First-principles data

In experiments on BP (F-43m), the smallest direct gap is 4.25 eV (film, photo- and electroreflectance). We ran LMBJ on BP (boron phosphide) in P-6m2 and found that its calculated direct gap E_g,dir is 1.168 eV.
We ran DSH on CaBa3O4 in Cmmm and found that its calculated direct gap E_g,dir is 4.561 eV.
When CaSiAs2 in I-42d is calculated with PBE0, the calculated direct gap E_g,dir is 2.746 eV.
When Ga4In2PSb5 in P3m1 is calculated with hybrid DFT (HSE06), the calculated direct gap E_g,dir is 0.225 eV.
When Hf2Ba3O7 in I4/mmm (+1.5% biaxial strain in the (100) plane) is calculated with hybrid DFT (HSE06), the calculated direct gap E_g,dir is 5.299 eV.
When Zn4CdSe3Te2 in R3m is calculated with HISS, the calculated direct gap E_g,dir is 1.247 eV and the directionally averaged hole effective mass (harmonic mean) is 0.342 mₑ.
As measured, unstrained SnS2 (CdI2 type (C6), P-3m1) has a smallest direct gap of 2.88 eV (direct transition, optical absorption). When 2H-tin disulfide in P-3m1 (+4.5% shear strain between [11-20] and [1-100]) is calculated with PBE0, the calculated direct gap E_g,dir is 3.379 eV.
We ran DSH on Sn4AsI5 in C2/m and found that its calculated direct gap E_g,dir is 0.687 eV.
When InAl3N2P2 in P3m1 is calculated with HISS, the calculated direct gap E_g,dir is 0.887 eV, the directionally averaged hole effective mass (harmonic mean) is 0.420 mₑ, the modulus of rigidity (Hill average) is 61.73 GPa, the VRH Young's modulus is 159.1 GPa, the stiffness matrix element C11 is 203.7 GPa and the stiffness matrix element C12 is 84.23 GPa.
When Al3BN2P2 in P-4m2 (at 12 GPa) is calculated with PBE0-1/3, the calculated direct gap E_g,dir is 2.360 eV.
We ran rSCAN on Sc2O2Se in P-3m1 (-3% uniaxial strain along [0001], other dimensions held) and found that its calculated direct gap E_g,dir is 2.594 eV.
When Rb2CaCl2I2 in I4/mmm (at 4.5 GPa) is calculated with DFT (LDA), the calculated direct gap E_g,dir is 3.840 eV.
When MgO (magnesia, Fm-3m) is measured, the band gap is 7.8 eV. When MgO (magnesium oxide) in P42/mnm is calculated with DSH, the calculated direct gap E_g,dir is 7.246 eV.
We ran hybrid DFT (HSE06) on CuMgAgSe2 in P2/c and found that its calculated direct gap E_g,dir is 2.546 eV and its directionally averaged hole effective mass (harmonic mean) is 0.573 mₑ.
Experiment gives Al2GaN3 (alloy, P63mc) a band gap of 4.87 eV (film, optical transmittance and reflectance). When Al2GaN3 in P4/nmm (at 5 GPa) is calculated with hybrid DFT (HSE06), the calculated direct gap E_g,dir is 4.042 eV.
When Sr4PbS5 in I4/mmm (on the lattice of Sr4CaS5) is calculated with hybrid DFT (HSE06), the calculated direct gap E_g,dir is 1.945 eV.
When PbHg4Se4Te in Imm2 is calculated with hybrid DFT (HSE06), the calculated direct gap E_g,dir is 0.479 eV.
When TlMgO6I in P312 (at 4 GPa) is calculated with M08-SO, the calculated direct gap E_g,dir is 5.649 eV.
When TiNa2TeO6 in R3 (-0.8% biaxial strain in the (0001) plane) is calculated with M05, the calculated direct gap E_g,dir is 5.595 eV.
When GeF4 in I-43m (at 1 GPa) is calculated with HSE06+D3, the calculated direct gap E_g,dir is 8.322 eV.
As measured, unstrained MgTiO3 (geikielite, R-3) has a band gap of 3.7 eV. When MgTiO3 (magnesium titanate) in Cmcm (on the lattice of MgGeO3) is calculated with DD-r²SCANH+SOC, the calculated direct gap E_g,dir is 4.133 eV.
When CuSi2P3 in Imm2 is calculated with hybrid DFT (HSE06), the calculated direct gap E_g,dir is 0.314 eV.
When Al2Ga3BP6 in Pmm2 is calculated with DD-PBE0+SOC, the calculated direct gap E_g,dir is 1.404 eV.
Experiment gives ZnTe (P63mc) a band gap of 2.3 eV (nanostructure, micro-photoluminescence of single nanowires at room temperature). We ran DFT (LDA) on hexagonal zinc telluride in P63mc and found that its calculated direct gap E_g,dir is 1.380 eV.